According to MACE-MPA-0+D3(BJ) (machine-learned potential), scandium(III) nitride (ScN) [No. 186] (using the InN cell parameters) has an elastic modulus C44 of 43.23 GPa, a Voigt-Reuss-Hill Poisson ratio ν_VRH of 0.270, a longitudinal wave velocity of the polycrystalline aggregate of 6.322 km/s, a transverse acoustic velocity vT in polycrystalline form of 3.547 km/s and a ΘD (elastic) of 468.2 K. Experiment gives unstrained ScN (Fm-3m) a Debye temperature of 721 K.
At the PET-OMat-S (machine-learned potential) level, Na2TaNbAs4 (sodium tantalum niobium arsenide) [No. 12] (remark: doubtful: it relaxed to a cell whose proportions differ from the given one's by over 8%) shows a lowest optical phonon frequency at Γ (imaginary shown as negative) of 77.16 1/cm.
At the GGA-PBE level, cubic indium mononitride shows a cell volume per atom of 16.0 Å3/atom. In experiments on InN (P63mc), the volume is 15.39 Å³/atom (diffraction).
At the HSE03 level, a sheet of PtZrTiS6 shows a calculated smallest valence-to-conduction band gap at the same k-point of 1.803 eV.
At the PET-MAD-S 1.6 (machine-learned potential) level, Cr2Tl intermetallic [No. 139] (biaxially strained by +3% in the (001) plane, cell otherwise fixed) (remark: without LO-TO splitting) shows a highest optical phonon frequency at Γ of 280 1/cm.
According to GGA-PBE, AlIn2AsSb2 [No. 44] (at 3 GPa) (remark: doubtful: the gap is so narrow that the bands may be crossed or inverted) has a calculated band gap of 0.14 eV.
According to GGA-PBE, TaV2W3 intermetallic [No. 65] (remark: doubtful: it includes the strain energy of another functional's geometry) has a formation energy per atom of -0.01 eV/atom.
At the r²SCAN level, Al8P3As5 [P2] shows a D_calc of 3.234 g/cm3, an average nearest-neighbor distance ⟨dNN⟩ of 2.405 Å, a lattice constant a of 7.919 Å, a b of 5.597 Å, a unit-cell edge length c of 8.849 Å and a conventional unit-cell parameter β of 116.6 deg.
According to GFN1-xTB (tight binding), NbMoS4 (niobium molybdenum sulfide) [No. 160] (+0.8% axial strain in the [1-100] direction) has a mean density of states in a window of roughly ±0.2 eV centred on EF of 0.751 states/eV per atom, an energy relative to the unstrained structure of 0.446 meV atom⁻¹ and a σ_uniaxial (tensile > 0) of 0.936 GPa.
At the revTPSS level, NbWTaSi6 (niobium tungsten tantalum silicide) [No. 42] shows a mean density of states in a window of roughly ±0.2 eV centred on EF of 0.260 states/eV per atom.
According to DFT-LDA, YAl2N3 (yttrium aluminum nitride) [No. 8] has a calculated smallest valence-to-conduction band gap at the same k-point of 2.503 eV.
According to AM05, hcp Co [P63/mmc] has a cell volume per atom of 10.3 Å3/atom. Measurements on it find a volume of 11.07 Å³/atom (diffraction).
According to GGA-PBE, zinc-blende cadmium monosulfide has a lattice constant a of 5.932 Å, a D_calc of 4.597 g/cm3 and an average nearest-neighbor distance ⟨dNN⟩ of 2.569 Å. In the lab, it shows a = 5.82 Å (zincblende, 300 K) and a density of 4.82 g/cm³ (cubic).
At the r²SCAN level, SnSb7 (tin antimonide) [No. 148] shows a cell volume per atom of 30.2 Å3/atom.
According to PBE0@PBE, HfZrO4 [I41/a] has a calculated band gap of 6.98 eV.
According to GGA-PBE, Zn2SSe [P3m1] (+2% biaxial strain in the (0001) plane) has a conduction-band effective mass of 0.14 m₀.
At the rev-vdW-DF2 level, CdZnSe2 (cadmium zinc selenide) [No. 156] shows a calculated band gap of 0.49 eV. As measured, CdZnSe2 (alloy, F-43m) has a band gap of 2.1 eV (experimental value quoted from Adachi's 2009 compilation).
At the EAM (force field) level, Cu3Co2Ni3 intermetallic [No. 115] shows an arithmetic mean of the Voigt and Reuss shear moduli of 72.07 GPa, a Young's modulus (Voigt–Reuss–Hill average) of 187.8 GPa, an elastic modulus C11 of 211.6 GPa, an elastic modulus C12 of 131.5 GPa, an elastic modulus C13 of 132.5 GPa and an elastic modulus C33 of 211.7 GPa.
At the MACE-MPA-0 (machine-learned potential) level, AlInPSb [No. 25] shows a cell volume per atom of 27.6 Å3/atom.
According to GGA-PBEsol, MgCdGa4O8 [F-43m] (+2% uniaxial strain along [110], other dimensions held) has a conduction-band effective mass of 0.23 m₀.
According to PET-OMat-S (machine-learned potential), Ti6CN5 [No. 12] (+3% (001) biaxial strain) has an energy relative to the unstrained structure of 28.21 meV atom⁻¹ and a mean in-plane stress σ∥ (positive = tensile) of 14.73 GPa.
At the GGA-PBEsol level, LuGaO3 (lutetium gallium oxide) [No. 194] (remark: without LO-TO splitting) shows a highest optical phonon frequency at Γ of 701 1/cm.
According to PBE+U, CuCoMn3O6 [R-3c] has a lattice constant a of 9.341 Å and a unit-cell edge length c of 10.25 Å.
According to PET-OMAD-S (machine-learned potential), Y2HfTiO7 (yttrium hafnium titanium oxide) [No. 8] (+0.5% (100) biaxial strain) has a cell volume per atom of 15.3 Å3/atom.
According to GGA-PBEsol, Co3NiCu intermetallic [No. 160] (+0.8% axial strain in the [0001] direction) has a lattice constant a of 2.449 Å, a unit-cell edge length c of 30.64 Å, a D_calc of 9.359 g/cm3, an average nearest-neighbor distance ⟨dNN⟩ of 2.435 Å, a shortest center-to-vertex distance in the Cu coordination polyhedron of 2.449 Å and a first-shell Cu bond distance (max.) of 2.544 Å.
At the SevenNet-l3i5 (machine-learned potential) level, Ga4AlN5 [R-3m] shows an arithmetic mean of the Voigt and Reuss shear moduli of 102.1 GPa, a Young's modulus (Voigt–Reuss–Hill average) of 265.3 GPa, an elastic modulus C11 of 418.4 GPa, an elastic modulus C12 of 143.1 GPa, an elastic modulus C13 of 97.91 GPa and an elastic modulus C33 of 465.7 GPa.
At the GGA-PBEsol level, NaPdPSe4 [I4/mcm] shows a cell volume per atom of 25.8 Å3/atom.
According to SevenNet-0 (machine-learned potential), Na2CoCrO4 (sodium cobalt chromium oxide) [No. 164] has an elastic modulus C44 of 24.91 GPa, a Voigt-Reuss-Hill Poisson ratio ν_VRH of 0.303, a longitudinal wave velocity of the polycrystalline aggregate of 5.592 km/s, a transverse acoustic velocity vT in polycrystalline form of 2.971 km/s and a ΘD (elastic) of 448.6 K.
At the GGA-PBE level, InHF2 [No. 123] (+1.5% (001) biaxial strain) shows a lowest optical phonon frequency at Γ (imaginary shown as negative) of 85.20 1/cm and a direction-averaged optical dielectric constant of 2.825.
According to r²SCAN, Al6Te7 (aluminum telluride) [No. 11] (using the Al6Se7 cell parameters) has a mean density of states in a window of roughly ±0.4 eV centred on EF of 0.193 states/eV per atom.
According to DFT-LDA, GaSb3Te6 [No. 8] (remark: doubtful: it includes the strain energy of another functional's geometry) has a formation energy per atom of -0.13 eV/atom.
According to PW91, Ge2ZrSnO6 [No. 107] has a directional harmonic mean hole mass ⟨1/mh*⟩⁻¹ of 2.019 m₀.